Calculated properties

DFT-r2SCAN predicts that Mg₄HgS₂Se₃ (R3m, no. 160) has an atomic volume of 25.4 Å³/atom.
DFT-PBEsol predicts that hawleyite (CdS) (under biaxial strain of +0.5% in the (110) plane) has an atomic volume of 24.9 Å³/atom. In the lab, unstrained CdS (F-43m) shows a volume of 24.81 Å³/atom (diffraction).
DFT-HSE06 predicts that Cu₆SnWSe₄S₄ (Imm2, no. 44) (under biaxial strain of +0.8% in the (010) plane) has an atomic volume of 21.8 Å³/atom.
DFT-PBEsol predicts that SrPtSn₃ (Fmm2, no. 42) has an atomic volume of 25.7 Å³/atom.
r2SCAN+SOC predicts that HfTiZn (P4/nmm, no. 129) has an atomic volume of 17.8 Å³/atom.
DFT-r2SCAN gives Ti₃Mo₂Pt (P4/mmm, no. 123) (under an applied pressure of 6 GPa) an atomic volume of 15.2 Å³/atom.
DFT-HSE06 predicts that Al2PSb (Cm) has an atomic volume of 24.5 Å³/atom.
DFT-r2SCAN gives PbZn₃Se₃Te (R3m, no. 160) an atomic volume of 27.7 Å³/atom.
r2SCAN+D3(BJ) predicts that Hf₃Ti₂In (Cmmm, no. 65) (under an applied pressure of 6 GPa) has an atomic volume of 19.1 Å³/atom.
DFT-PBEsol gives Li₃NbS₄ (P4̄3m, no. 215) an atomic volume of 27.2 Å³/atom.
DFT (LDA) gives Cd5SSe3Te (R3m) (+1.2% uniaxial strain along [11-20]) an atomic volume of 27.3 Å³/atom.
PET-OMat-S (machine-learned potential) gives Y₂In (P6₃/mmc, no. 194) (ε_[11̄00] = +1.2%, uniaxial) an atomic volume of 28.5 Å³/atom. In experiments on unstrained Y2In (P63/mmc), the volume is 28.26 Å³/atom (diffraction).
r2SCAN+D3(BJ) predicts that Mg₆InSn (P6̄m2, no. 187) has an atomic volume of 21.5 Å³/atom.
DFT-r2SCAN gives Pr₂Sn₂O₅S₂ (I4/mmm, no. 139) an atomic volume of 17.2 Å³/atom.
DFT-r2SCAN predicts that ScZn₂ (P6/mmm, no. 191) has an atomic volume of 17.1 Å³/atom.
DFT-r2SCAN predicts that TiNbGe (I4/mmm, no. 139) has an atomic volume of 17.0 Å³/atom.